Computed values

## trigonal SnSiGe2 (P3m1), -2.4% uniaxial strain parallel to [11-20]
DFT (PBE) results
a-axis length: 4.176 Å
c-axis lattice parameter: 13.76 Å
density: 4.743 g/cm^3
mean nearest-neighbour distance: 2.499 Å
shortest bond length from Ge to its first coordination sphere: 2.415 Å
longest Ge–X distance (X = first-shell neighbor): 2.680 Å

## L12 Pt3Cd
DFT (PBE) results
Poisson's ratio ν_H in the Hill approximation: 0.372
longitudinal sound velocity v_l (polycrystalline): 3.854 km/s
transverse elastic wave velocity in the polycrystal: 1.739 km/s
θ_D^el: 229.3 K

## trigonal SnGe5C2 (P3m1)
optB86b-vdW results
calculated band gap E_g: 0.00 eV

## Bi2Se3 (Pnma), -4.5% biaxial strain in the (010) plane
DFT-LDA results
m_e*: 0.21 m_0
observed: unstrained Bi2Se3 (R-3m): electron mass 0.16 m_e (density-of-states, from transport, extrapolated to band edge)

## monoclinic WMoS2Se2 (Pm), (001) biaxial strain, ε_∥ = +3%, ε_⊥ = 0
GFN1-xTB (tight binding) results
remark: doubtful: it relaxed to a cell whose proportions differ from the given one's by over 8%
directionally averaged hole effective mass (harmonic mean): 0.859 m_0
E_strained − E_unstrained: 19.10 meV atom⁻¹
average in-plane normal stress (+ tensile, − compressive): 5.333 GPa

## tetragonal Na2IBr (P4/mmm)
r2SCAN meta-GGA results
heat of formation: -1.74 eV per atom

## monoclinic InGaAl2Se6 (Cm), (001)-plane biaxial strain: -1.2%
HSE06@PBE results
calculated band gap E_g: 2.08 eV

## rhombohedral Sr4HgCdGe2 (R-3m), (11-20)-plane biaxial strain: -1%
DFT (PBE) results
average volume per atom: 30.9 Å^3/atom

## trigonal Mg2HgSeTe2 (P3m1)
PBE+D3(BJ) results
m_e*: 0.09 m_0

## tetragonal CrVCN (P4/mmm)
MACE-MPA-0 (machine-learned potential) results
remark: without LO-TO splitting
highest Γ-point phonon frequency: 430 cm-1

## orthorhombic SnSiO4 (Ima2)
DFT (PBE) results
remark: doubtful
directionally averaged hole effective mass (harmonic mean): 1.792 m_0

## tetragonal PbSrZr2O6 (P4/mmm)
BLYP results
calculated band gap E_g: 3.05 eV

## orthorhombic BaSnZr2O6 (Pmm2)
r2SCAN meta-GGA results
remark: doubtful
directionally averaged hole effective mass (harmonic mean): 2.084 m_0

## W3Mo5 (C2), +1.2% biaxial strain in the (001) plane
PET-OMAD-S (machine-learned potential) results
average volume per atom: 15.7 Å^3/atom

## anatase-type zirconium(IV) oxide
GW (G₀W₀@PBE) results
calculated lowest direct band-gap energy E_dir: 5.946 eV
observed: ZrO2 (monoclinic, P21/c): smallest direct gap 5.3 eV (electron energy loss spectroscopy)

## trigonal CdHgZn2S4 (P3m1), (0001)-plane biaxial strain: +2%
Stillinger-Weber (force field) results
average volume per atom: 22.7 Å^3/atom